DFT-r2SCAN predicts that Al<sub>4</sub>SiO<sub>8</sub> [P-1] has a bulk modulus of 177 GPa. In the lab, Al4SiO8 (mullite, Pbam) shows a bulk modulus of 167.5 GPa (single crystal, 298 K, derived from single-crystal elastic constants, resonant ultrasound spectroscopy).
r2SCAN+D4 predicts that YSe<sub>5</sub> [Cmcm] has a theoretical band gap of 0.0 eV.
DFT-r2SCAN gives In<sub>2</sub>BaO<sub>4</sub> [P6<sub>3</sub>] a magnetic moment of 0.0 μB/atom.
r2SCAN+U gives SrNi<sub>2</sub>P<sub>2</sub>O<sub>8</sub> [P-1] a free path beyond which half of the heat is carried at 300 K by the Boltzmann equation in r2SCAN+U of 23.0 nm and a share of the heat-carrying phonons' scattering that is by four-phonon collisions at 300 K by the Boltzmann equation in r2SCAN+U of 12.3 %.
DFT-r2SCAN predicts that tetragonal Mn2Sb [P4/nmm] has a volume of 19 Å³/atom. In the lab, Mn2Sb (P4/nmm) shows a volume of 18.17 Å³/atom (diffraction).
G0W0 with spin-orbit coupling predicts that In<sub>2</sub>CaP<sub>2</sub> [P6<sub>3</sub>/mmc] has a theoretical band gap of 1.3 eV.
DFT-r2SCAN gives NdFe2P2 [I4/mmm] a formation energy of -0.9 eV/atom.
r2SCAN+rVV10 gives GaCd<sub>2</sub>AgTe<sub>4</sub> [I-42m] a lattice thermal conductivity along a at 300 K by the Boltzmann equation in r2SCAN of 2.01 W/(m K), a lattice thermal conductivity along b at 300 K by the Boltzmann equation in r2SCAN of 2.01 W/(m K), a lattice thermal conductivity along c at 300 K by the Boltzmann equation in r2SCAN of 2.12 W/(m K), a free path beyond which half of the heat is carried at 300 K by the Boltzmann equation in r2SCAN of 87.0 nm, a mean lattice thermal conductivity with one isotope of each element at 300 K by the Boltzmann equation in r2SCAN of 2.06 W/(m K) and a share of the heat-carrying phonons' scattering that is by four-phonon collisions at 300 K by the Boltzmann equation in r2SCAN of 26.9 %.
r2SCAN+rVV10 predicts that CaLa2Se4 [Fd-3m] (temperature: 300, grain: 50) has a lattice thermal conductivity in its best direction at 300 K by the Boltzmann equation in r2SCAN of 2.92 W/(m K), a mean lattice thermal conductivity with one isotope of each element at 300 K by the Boltzmann equation in r2SCAN of 2.94 W/(m K), a share of the heat-carrying phonons' scattering that is by four-phonon collisions at 300 K by the Boltzmann equation in r2SCAN of 13.7 %, a free path beyond which half of the heat is carried at 300 K by the Boltzmann equation in r2SCAN of 35.8 nm, a lattice thermal conductivity along a at 300 K by the Boltzmann equation in r2SCAN of 2.92 W/(m K) and a lattice thermal conductivity along b at 300 K by the Boltzmann equation in r2SCAN of 2.92 W/(m K).
r2SCAN+rVV10 predicts that the (11-20) surface of cesium hexafluorobromate [R-3] has a surface energy of 0.2 J/m2.
DFT-r2SCAN gives VZrN [P4/nmm] a shear modulus of 145 GPa and a Young's modulus of 360 GPa.
G0W0@r2SCAN, with spin-orbit coupling where it matters, at 300 K gives zinc-blende GaN [F-43m] a density-of-states mass of the holes by G0W0 of 2.33 mₑ.
r2SCAN, with HSE06's ε∞ predicts that Gd2Hf2O7 [Fd-3m] has a static dielectric constant of 35.
DFT-r2SCAN gives Bi<sub>2</sub>In<sub>3</sub>K<sub>3</sub> [Cmcm] a volume of 39 Å³/atom.
r2SCAN+rVV10, without spin-orbit coupling, over all directions gives Pb<sub>3</sub>BaTe<sub>4</sub> [R-3m] an electron effective mass of 0.28 m_e.
DFT-r2SCAN predicts that the (10-12) surface of Ag<sub>2</sub>CaTe<sub>2</sub> [P-3m1] has a surface energy of 0.3 J/m2.